DFT results

According to DFT (PBE), a CsCl-type CuY(110) slab (7.4 Å thick film) has an E_surf of 1.1 J m-2. According to r2SCAN meta-GGA, an Al2InScN4(11-20) slab (P3m1) (8.3 Å thick film) has an electron affinity χ of 3.1 eV. According to DFT (PBE), the (100) surface of GeSc2Te4 (I-4m2) (5.9 Å film) has an ionisation energy of 5.0 eV. According to SevenNet-l3i5 (machine-learned potential), Cu5Pt (P-3m1) has a ΔEf of 0.0 eV atom⁻¹. At the DFT-LDA level, an ultrathin sheet of hafnium pentatelluride (HfTe5) (Cmcm) (2L) shows a calculated band gap Eg of 0.0 eV. Experimentally, bulk HfTe5 (Cmcm) has a band gap of 0.01 eV (single crystal, 4.2 K, magneto-infrared Landau level spectroscopy). According to DFT (PBE), Ruddlesden-Popper barium orthoplumbate (I4/mmm) has a calculated largest Eg near the Fermi energy of 1.292 eV and a calculated HOMO-LUMO energy gap ΔEHL of 1.292 eV. Experimentally, Ba2PbO4 (I4/mmm) has a band gap of 1.7 eV (tetragonal, powder). According to DFT (PBE), a NaLuSSe(110) slab (I4_1md) (11.9 Å thick film) has a calculated band gap Eg of 2.2 eV. According to DFT (PBEsol), V substituting for Si in beta-Si3N4 (P63/m) (1 in 12) has a total spin moment ms of the cell of 0.999 Bohr magnetons. According to DFT (PBE), SnZr2HfO8 (P-42m) has a calculated density of 7.375 g/cm^3, an average nearest-neighbour interatomic distance of 2.075 Å, an a-axis lattice constant of 5.157 Å, a unit-cell parameter c of 5.145 Å, a mean interatomic distance between zirconium and its 4 nearest neighbouring atoms of 2.147 Å and a mean interatomic distance between tin and its 4 nearest neighbouring atoms of 1.994 Å. According to WC, a TiZrSi2(100) slab (Pmn2_1) (7.4 Å thick film) has a calculated band gap Eg of 0.0 eV. According to vdW-DF-cx, a Bi2SrO6(11-20) slab (P-31m) (11.1 Å thick film) (remark: doubtful: it includes the strain energy of another functional's geometry) has an E_surf of 1.1 J m-2. According to DFT (PBE), a (111) film of TiH2 (about 8 Å thick, with F for the outermost H) has a calculated band gap Eg of 0.0 eV. At the AM05 level, AlRu2Ge (P4/mmm) shows an arithmetic mean of the Voigt and Reuss shear moduli of 116.3 GPa, a VRH-averaged elastic modulus E of 300.5 GPa, a VRH Poisson's ratio of 0.292, an aggregate compressional wave velocity VP of 6.447 km s⁻¹, a transverse sound velocity vt of the polycrystalline aggregate of 3.496 km s⁻¹ and a θD^el of 491.9 K. At the r2SCAN meta-GGA level, the (10-10) surface of LiC6 (P6/mmm) (3.7 Å film) shows a DOS within ~0.2 eV of EF of 0.169 states/eV per atom. At the r2SCAN meta-GGA level, a neutral vacancy on the Br sublattice in Na6O2BrCl (Fm-3m) (40 atoms per supercell) shows a total spin moment ms of the cell of 1 Bohr magnetons and a highest spin magnetic moment among all atomic sites of 0.016 Bohr magnetons. According to r2SCAN+D3(BJ), an ultrathin sheet of tungsten sulfide selenide (WSeS) (C2/m) (3L) has an ionisation energy of 5.2 eV. At the DFT (PBEsol) level, a V2Ta3C5(001) slab (Immm) (15.3 Å thick film) shows an E_surf of 3.8 J m-2. According to HSE06@PBE, a CdCaF4(11-20) slab (R-3m) (5.7 Å thick film) has a calculated band gap Eg of 5.9 eV. At the AM05 level, a neutral vacancy on the In sublattice in indium(II) telluride (InTe) (Fm-3m) (supercell size: 32 atoms, chemical potential limit: In-rich) (remark: doubtful: it includes the strain energy of another functional's geometry) shows an energy of formation of 0.4 eV. At the HSE06@PBE level, an ultrathin sheet of thallium monofluoride-I (2L) shows a calculated band gap Eg of 4.2 eV. According to rSCAN, Ge3Si3N8 (P-6) has a calculated largest Eg near the Fermi energy of 3.341 eV and a calculated HOMO-LUMO energy gap ΔEHL of 3.341 eV. At the DFT-LDA level, a GaInP2(11-20) slab (R-3m) (7.5 Å thick film) shows a work function of 5.0 eV. According to r2SCAN meta-GGA, a neutral vacancy on the In sublattice (next to 1 N) in In6NP5 (P2) (24 atoms per supercell) (remark: doubtful: the moment doesn't fit the electron count, so bands are partly filled on this k-mesh) has a total spin moment ms of the cell of 1.571 Bohr magnetons and a highest spin magnetic moment among all atomic sites of 0.541 Bohr magnetons. At the HSE06@PBE level, a sheet of Sn2S3Se (Pmc21) (2 layers) (remark: doubtful) shows an ionisation energy of 6.9 eV. According to DFT (PBEsol), a neutral Mg vacancy in MgCr2O4 (I41/amd) (28-atom cell, from the pure elements) has an energy of formation of 5.0 eV. According to PBE+D3(BJ), Bi2SbAsSeTe5 (Pm) has a ΔEf of -0.2 eV atom⁻¹. According to r2SCAN meta-GGA, Sr on the Ca site in Pb2SnCa (P4/mmm) (12.5% Sr-doped) has an a-axis lattice constant of 4.873 Å, a unit-cell parameter c of 4.885 Å, an average distance from the impurity site to the 12 nearest atoms of 3.499 Å and a volume change per atom of 0.538 %. According to HSE06@PBE, an ultrathin sheet of Pb3SnTeSSe2 has a calculated band gap Eg of 1.5 eV. At the PET-OMAD-S (machine-learned potential) level, a MoW(010) slab (Cmmm) (9.0 Å thick film) shows an E_surf of 3.2 J m-2. At the MACE-MPA-0 (machine-learned potential) level, TaWMo2P4 (Amm2) shows a ΔEf of -0.6 eV atom⁻¹. According to DFT (PBEsol), YCs2AsSe (P-6m2) has an a-axis lattice constant of 4.728 Å, a unit-cell parameter c of 11.01 Å, a calculated density of 3.964 g/cm^3, an average nearest-neighbour interatomic distance of 3.112 Å and a mean interatomic distance between yttrium and its 3 nearest neighbouring atoms of 2.730 Å. At the DFT (PBE) level, W2CaBaO8 (I-4) (remark: doubtful: it includes the strain energy of another functional's geometry) shows a ΔEf of -2.7 eV atom⁻¹.